Simulation summary

According to r2SCAN, tetragonal S3 Sn2 Sr1 in I4/mmm has a directionally averaged hole effective mass (harmonic mean) of 0.093 m₀ and a median energy of optical excitations of 2.485 eV.
At the r2SCAN+rVV10 level, trigonal Hf1 S4 Sn1 in P3m1 (+1.5% (0001) biaxial strain) shows an atomic volume of 23.3 Å³ per atom.
According to PBEsol, trigonal C1 N4 Nb2 Ta3 in P3m1 has a lowest ω$_{opt}$(Γ) (< 0 if imaginary) of 85.02 cm-1, an ab-plane electron-phonon resistivity at 300 K of 15.93 uOhm cm, a dimensionless electron–phonon coupling λ$_{el}$-ph of 0.214 and an electron MFP at 300 K of 8.912 nm.
At the LDA level, pyrite-type SiN$_2$ shows a low-frequency dielectric constant of 10.8.
According to WC, orthorhombic YInO$_3$ has a calculated min. direct gap of 2.730 eV.
At the HSE06 level, In5AlP6 in P3m1 (on the lattice of In5AlAs6) shows a calculated min. direct gap of 1.075 eV.
At the SOGGA11 level, tetragonal Hf1 Nb1 Pd1 Ti1 in P4mm shows a DOS within ~0.2 eV of E$_F$ of 0.880 states/eV per atom and a mean Fermi velocity ⟨v$_F$⟩ of 3.722 10⁵ m/s.
At the r2SCAN level, tetragonal Rh1 V5 Zn2 in P$\bar{4}$m2 shows a DOS within ~0.2 eV of E$_F$ of 1.122 states/eV per atom.
At the MACE-MPA-0+D3(BJ) (machine-learned potential) level, tetragonal Ag1 H4 N1 S4 W1 in I$\bar{4}$ shows a formation enthalpy of -0.50 eV/atom.
According to OFR2, full-Heusler TiRu$_2$Ge (under +3.6% shear between [110] and [001]) has a calculated energy gap of 0.00 eV.
According to PET-OMat-S (machine-learned potential), tetragonal Ag1 Pt8 in I4/mmm has an incompressibility of 224 GPa.
At the PBEsol level, cubic Al2 Li1 Ni1 in Fm$\bar{3}$m shows an atomic volume of 12.4 Å³ per atom.
According to r2SCAN, rhombohedral C2 In1 K1 O6 in R$\bar{3}$ (+0.8% (0001) biaxial strain) (remark: without LO-TO splitting) has a highest optical phonon frequency at Γ of 1410 cm-1.
According to r2SCAN, monoclinic Mg2 N6 Sr1 Zr3 in C2/m has a formation enthalpy of -1.55 eV/atom.
At the optB88-vdW level, La2PdIrGa4 in Amm2 (remark: doubtful: it includes the strain energy of another functional's geometry) shows a formation enthalpy of -0.70 eV/atom.
At the rVV10 level, 3R-GaSe (+1.6% uniaxial deformation along [11$\bar{2}$0]) (remark: without LO-TO splitting) shows a highest optical phonon frequency at Γ of 284 cm-1. Experiment gives unstrained GaSe (γ, R3m) a highest zone-centre phonon of 307.4 cm⁻¹ (single crystal, 298 K, A1 mode, Raman scattering).
According to r2SCAN+rVV10, stannite Cu$_2$ZnSnS$_4$ has a calculated energy gap of 0.31 eV.
According to PBEsol, trigonal ordered Cd$_{0.2}$Zn$_{0.8}$Te in P3m1 has an incompressibility of 48 GPa.
At the r2SCAN level, Co3PdN in Pm-3m (remark: without LO-TO splitting) shows a highest optical phonon frequency at Γ of 607 cm-1.
At the PBEsol level, A15 V$_3$Al (under uniaxial strain of +1.5% in the [110] direction, other dimensions fixed) shows a DOS within ~0.2 eV of E$_F$ of 1.812 states/eV per atom, a max. atomic spin moment m$_s$ of 0.000 Bohr magnetons, a strain energy of 0.341 meV/atom and an applied uniaxial stress (σ > 0 for tension) of 1.355 GPa.
According to LDA, cubic Os1 Se2 in Pa$\bar{3}$ (remark: doubtful: it includes the strain energy of another functional's geometry) has a formation enthalpy of -0.26 eV/atom. Experimentally, it has a formation enthalpy of -0.4149 eV/atom (cubic, 298 K).
At the HSE06 level, tetragonal Cs2 F4 Sr1 in I4/mmm (under 1 GPa) shows a calculated min. direct gap of 7.765 eV.
According to PET-OMAD-S+D3(BJ) (machine-learned potential), monoclinic Ga5 In1 S1 Se5 in Cm has a G$_{VRH}$ of 22.76 GPa, an E$_{Hill}$ of 56.98 GPa and a ν (Hill average) of 0.252.
According to TASK, chalcopyrite CuBSe$_2$ (-4.5% (100) biaxial strain) has a calculated min. direct gap of 1.803 eV.
At the HSE06 level, Ca4NPTe in Cmcm shows a calculated min. direct gap of 1.871 eV.
According to PBEsol, monoclinic As2 P1 S3 Sc6 in C2/m has a longitudinal sound velocity v$_l$ (polycrystalline) of 6.679 km/s, a v$_t$ (polycrystal) of 3.923 km/s and a Θ$_D$ (elastic) of 492.4 K.
According to r2SCAN, monoclinic ordered Hf$_{0.5}$Zr$_{0.5}$GeO$_4$ in Cm (under 15 GPa) has a lowest ω$_{opt}$(Γ) (< 0 if imaginary) of 85.53 cm-1, an ε$_∞$ (isotropic average) of 3.855 and a directionally averaged long-wavelength refractive index of 1.964.
According to r2SCAN, α-cristobalite SiO$_2$ has an atomic volume of 14.3 Å³ per atom. When it is measured, the volume is 14.11 Å³/atom (10 K, diffraction).
At the r2SCAN level, tetragonal Ni2 Si2 Zr1 in I4/mmm ((001)-plane biaxial strain: +2.4%, cell clamped out of plane) shows a DOS within ~0.2 eV of E$_F$ of 0.530 states/eV per atom, a strain energy of 17.91 meV/atom and an average in-plane normal stress (+ tensile, − compressive) of 8.364 GPa.
At the HSE06 level, SrAg2Ga in R-3m (+1.6% uniaxial strain along [1-100], other dimensions held) shows a lowest ω$_{opt}$(Γ) (< 0 if imaginary) of 42.84 cm-1.
According to HSE06, MnRuCoAl in F-43m (remark: doubtful) has a G$_{VRH}$ of 71.18 GPa, an E$_{Hill}$ of 180.8 GPa, an elastic stiffness constant C$_{11}$ of 196.6 GPa, an elastic stiffness constant C$_{12}$ of 98.26 GPa, an elastic stiffness constant C$_{44}$ of 91.24 GPa and a ν (Hill average) of 0.270.
According to HSE06, LaYCu2Ga2 in P-3m1 (on the lattice of LaYCu2Si2) has a calculated energy gap of 0.00 eV.